Simulation summary

According to r²SCAN+U, BiNiSc2O6 (#146) has a compression modulus of 159 GPa. At the r²SCAN level, Y3Cu7Zn2 (#166) shows an Im ε_inter at ħω = 0.5 eV of 111, an Im ε_inter at ħω = 0.75 eV of 79, an Im ε_inter at ħω = 1 eV of 38, an Im ε_inter at ħω = 1.25 eV of 31, an Im ε_inter at ħω = 1.5 eV of 26 and an Im ε_inter at ħω = 2 eV of 12. According to r²SCAN, CePuO4 (#166) has a N_v at room temperature of 1.8e+20 cm⁻³, an energy offset ΔE to the next same-spin valence band of 0.28 eV and a ΔE to VB top of opposite spin of 1.45 eV. At the r²SCAN level, Ca2YPt (Amm2) shows a d_NN(Y–Pt) of 2.86 Å and a d_NN(Ca–Pt) of 3.00 Å. Measurements on CuNb2O6 (Pbcn) find a volume of 11.26 Å³/atom (diffraction). At the r²SCAN+U level, CuNb2O6 (#5) shows an average volume per atom of 11.1 A^3/atom. According to r²SCAN+rVV10 shifted to the HSE06 gap, Tl2SnCl2F4 (C2/m) has a long-wavelength refractive index of 1.84, a high-frequency dielectric constant of 3.39, an optical constant n at 589 nm of 1.88, a birefringence in the long-wavelength limit of 0.052, an optical anisotropy Δn (589 nm) of 0.056 and a constringence of 30. At the r²SCAN shifted to the HSE06 gap level, SrAlSiN3 (P21) shows a direct absorption onset at α = 1 μm⁻¹ of 5.19 eV, a calculated absorption threshold measured from the band-gap energy of 0.58 eV, a direct absorption onset at α = 10 μm⁻¹ of 5.40 eV, a direct absorption coefficient at 589 nm of 0.00 per μm and a photovoltaic efficiency limit of a 0.5 μm film from direct optical transitions of 0.0 %. At the r²SCAN level, Ba2Pd3InGa4 (P-4m2) shows a ρλ figure of merit along the worst transport axis of 32.1 ×10⁻¹⁶ Ω m². According to r²SCAN+rVV10, C15H14FNO2 (#5) has a calculated direct band gap of 2.92 eV. At the r²SCAN level, Au-197 Moessbauer spectrometry of CsCl-type CsAu shows a nuclear quadrupole splitting of Au of 0.00 mm/s. At the r²SCAN+U shifted to the HSE06 gap level, Ni2(SO4)3 (#148) shows an ordinary-ray index of refraction at a wavelength of 589 nm of 0.24 and a refractive index n_c at 589 nm of 0.17. At the r²SCAN+U level, Fe5W(PO4)6 (P1) shows a magnetic polarization J of 0.32 T. At the r²SCAN level, TmNi4P2 (#136) (remark: metallic, and in good metals electrons carry most of the heat) shows a κ_e (Wiedemann–Franz, 300 K) of 16 W/(m·K), a B/G ratio of 2.22, a longitudinal speed of sound of 5.83 km s⁻¹, a v_t of 3.10 km s⁻¹, an average acoustic velocity of 3.46 km s⁻¹, a Debye temperature (Θ_D) of 444 K and a minimum lattice thermal conductivity of 1.2 W/(m·K). At the r²SCAN+rVV10 level, K5O2Br (#63) shows a formation energy from the elements of -1.34 eV atom⁻¹. At the r²SCAN level, Co3IrPt4 (#51) shows an ω_p of 3.68 eV, a root-mean-square Fermi velocity of 3.01 ×10⁵ m/s, an electrical resistivity times electron MFP of 12.8 ×10⁻¹⁶ Ω m², a minimum plasma energy ħω_p of 2.65 eV, a ħω_p (max) of 4.71 eV and a best-axis ρλ of 8.73 ×10⁻¹⁶ Ω m². At the r²SCAN+rVV10 shifted to the HSE06 gap level, C12H16Cl3Cu3N4 (#2) shows a calculated absorption threshold measured from the band-gap energy of 0.01 eV, a direct absorption onset at α = 10 μm⁻¹ of 2.88 eV, a direct absorption coefficient at 589 nm of 0.00 per μm and a photovoltaic efficiency limit of a 0.5 μm film from direct optical transitions of 11.9 %. At the r²SCAN level, TiPd2Zn2In (#164) shows a formation energy from the elements of -0.43 eV atom⁻¹. According to r²SCAN, HfZr2NiAu2Al3 (#38) has a perceptual lightness L* of 78, a CIELAB a* (+ red, − green) of 1, a CIELAB b* of 2 and a chroma (C*_ab) of 3. At the r²SCAN+U level, MnCr2SbO8 (#65) shows a d_NN(Mn–O) of 1.90 Å, a d_NN(Cr–O) of 1.91 Å and a d_NN(Sb–O) of 1.95 Å. According to r²SCAN+rVV10, Ca6In2NSe (#225) has a mass density of 3.36 g/cc. At the HSE06 level, KMnF4·H2O (#15) shows a calculated direct band gap of 3.77 eV. At the r²SCAN level, Sr2OsO5(OH) (#1) shows a calculated electronic band gap of 0.41 eV. According to r²SCAN+rVV10, CsRbHgCl4 (#11) has a d_NN(Hg–Cl) of 2.44 Å, a d_NN(Rb–Cl) of 3.27 Å and a d_NN(Cs–Cl) of 3.38 Å. According to r²SCAN+U, CuMg30NiO32 (#123) has a magnetic polarization J of 0.059 T. At the r²SCAN level, TiTaInC (#187) shows a d_NN(Ti–C) of 2.11 Å, a d_NN(Ta–C) of 2.19 Å, a d_NN(Ti–In) of 3.01 Å and a d_NN(Ta–In) of 3.02 Å. At the r²SCAN+rVV10 level, GaNb4Te8 (R3m) shows an E_above_hull of 12 meV per atom, an energy of cohesion of 4.40 eV atom⁻¹, a mass density of 6.92 g/cc and a formation enthalpy with spin-orbit coupling of -0.533 eV atom⁻¹. According to r²SCAN+rVV10 shifted to the HSE06 gap, Ca3CeTh2P6 (#12) has a refractive index along the b axis at 589 nm of 3.12, a refractive index at 589 nm nearly normal to the bc plane of 3.16 and an index of refraction at 589 nm for light polarized 10° from the c-axis of 3.10. At the r²SCAN level, La2MnRh3P4 (#115) shows an elastic tensor component C11 of 222 GPa, an elastic tensor component C12 of 89.4 GPa, an elastic tensor component C13 of 98.0 GPa, an elastic tensor component C33 of 206 GPa, an elastic tensor component C44 of 77.6 GPa and an elastic tensor component C66 of 46.9 GPa. At the r²SCAN level, K3OsN3 (#63) shows a d_NN(Os–N) of 1.76 Å and a d_NN(K–N) of 2.80 Å. According to r²SCAN+rVV10, TbYGeBr2 (#156) has an average volume per atom of 28.8 A^3/atom. At the r²SCAN level, RuRhAlSi (#216) shows an Im ε_inter at ħω = 3 eV of 15 and an Im ε_inter at ħω = 5 eV of 7.4. At the r²SCAN level, AgScTiS4 (#74) shows a shear modulus of elasticity of 26.0 GPa, an elastic modulus of 70.3 GPa, a Poisson's coefficient ν of 0.35, a mass density of 3.78 g/cc, a B of 78.9 GPa and an elastic anisotropy index Aᵁ of 0.69.